Computed values

Calculations on ordered Cd₀.₇₅Mg₀.₂₅Se (R3̄m) with DFT (r2SCAN) yield a ρ_calc of 6.278 g cm⁻³, a mean nearest-neighbour distance of 2.808 Å, a cell parameter a of 3.985 Å, a c of 39.08 Å and a Mg-site bond length averaged over the 6 nearest neighbours of 2.768 Å. Calculations on Ga₂AlN₂Sb (Cm) with DFT-PBE yield a ρ_calc of 5.513 g cm⁻³, a mean nearest-neighbour distance of 2.096 Å, a cell parameter a of 12.67 Å, a unit-cell edge length b of 3.210 Å, a c of 5.067 Å and an angle β between the conventional lattice vectors a and c of 112.4 degrees. Calculations on ZnSiN₂ (P6̄m2) with DFT (r2SCAN) yield a ρ_calc of 4.354 g cm⁻³, a mean nearest-neighbour distance of 1.806 Å, a cell parameter a of 3.129 Å, a c of 5.465 Å and a Zn-site bond length averaged over the 3 nearest neighbours of 1.806 Å. With DFT-PBE, we obtain for rock-salt LaSe (Fm-3m) a ρ_calc of 6.361 g cm⁻³, a mean nearest-neighbour distance of 3.052 Å, a cell parameter a of 6.105 Å and a Se-site bond length averaged over the 6 nearest neighbours of 3.052 Å. Experiment gives it a = 6.048 Å (diffraction). Calculations on WP (P6̄m2) with DFT-PBE yield a ρ_calc of 12.16 g cm⁻³, a mean nearest-neighbour distance of 2.469 Å, a cell parameter a of 3.246 Å, a c of 3.214 Å and a W-site bond length averaged over the 6 nearest neighbours of 2.469 Å. In the lab, WP (Pnma) shows a density of 12.4 g/cm³. Calculations on NbMoCo₂Si₂ (Pmn2₁) with DFT-PBE yield a ρ_calc of 7.728 g cm⁻³, a mean nearest-neighbour distance of 2.377 Å, a cell parameter a of 3.613 Å, a unit-cell edge length b of 6.163 Å, a c of 7.004 Å and a Nb-site bond length averaged over the 11 nearest neighbours of 2.726 Å. With DFT-PBEsol, we obtain for Ta2TiVGe4 (P2/m) a ρ_calc of 9.252 g cm⁻³, a mean nearest-neighbour distance of 2.538 Å, a cell parameter a of 6.275 Å, a unit-cell edge length b of 3.624 Å, a c of 6.288 Å and an angle β between the conventional lattice vectors a and c of 109.4 degrees. Calculations on Cs2Ag2TiSe4 (P42/mcm) with DFT-PBEsol yield a ρ_calc of 5.323 g cm⁻³, a mean nearest-neighbour distance of 2.735 Å, a cell parameter a of 6.125 Å, a c of 14.06 Å and a Se-site bond length averaged over the 3 nearest neighbours of 2.553 Å. With DFT-PBE, we obtain for ScPb₂SbO₆ (Fm3̄m) a ρ_calc of 8.201 g cm⁻³, a mean nearest-neighbour distance of 2.188 Å, a cell parameter a of 8.185 Å and a Sb-site bond length averaged over the 6 nearest neighbours of 1.999 Å. Experimentally, it has a = 8.105 Å (double perovskite). Calculations on BaRuO₂S (P4/mmm) with DFT-PBE yield a ρ_calc of 6.112 g cm⁻³, a mean nearest-neighbour distance of 2.313 Å, a cell parameter a of 4.168 Å, a c of 4.730 Å and a Ba-site bond length averaged over the 4 nearest neighbours of 2.947 Å. Calculations on Fe2IrCo (Cmmm) with DFT-PBEsol yield a ρ_calc of 12.58 g cm⁻³, a mean nearest-neighbour distance of 2.429 Å, a cell parameter a of 5.745 Å, a c of 2.786 Å and an Ir-site bond length averaged over the 14 nearest neighbours of 2.692 Å. With DFT-PBE, we obtain for ordered PdCoGe₀.₅Si₁.₅ (Pm) a ρ_calc of 7.335 g cm⁻³, a mean nearest-neighbour distance of 2.339 Å, a cell parameter a of 5.453 Å, a unit-cell edge length b of 3.353 Å, a c of 6.037 Å and an angle β between the conventional lattice vectors a and c of 90.91 degrees. With PBE+D3(BJ), we obtain for VZr2S2Se4 (C2/m) a ρ_calc of 5.239 g cm⁻³, a mean nearest-neighbour distance of 2.515 Å, a cell parameter a of 18.52 Å, a unit-cell edge length b of 3.569 Å, a c of 5.881 Å and an angle β between the conventional lattice vectors a and c of 90.09 degrees. Calculations on HfSiC₂ (Pmm2) with rev-vdW-DF2 yield a ρ_calc of 7.696 g cm⁻³, a mean nearest-neighbour distance of 1.836 Å, a cell parameter a of 2.650 Å, a unit-cell edge length b of 3.066 Å, a c of 6.124 Å and a Hf-site bond length averaged over the 4 nearest neighbours of 2.464 Å. With DFT-PBEsol, we obtain for ordered Ca₀.₅Sr₀.₅SnO₃ (P4/mmm) a ρ_calc of 5.791 g cm⁻³, a mean nearest-neighbour distance of 2.184 Å, a cell parameter a of 4.044 Å, a c of 8.086 Å and a Sn-site bond length averaged over the 6 nearest neighbours of 2.022 Å. With DFT-PBE, we obtain for NiAs-type CrSb (P63/mmc) a ρ_calc of 7.046 g cm⁻³, a mean nearest-neighbour distance of 2.743 Å, a cell parameter a of 4.017 Å, a c of 5.862 Å and a Cr-site bond length averaged over the 8 nearest neighbours of 2.790 Å. Measurements on it find a density of 7.08 g/cm³ (hexagonal) and a = 4.12, c = 5.44 Å (hexagonal NiAs-type, single crystal, X-ray diffraction).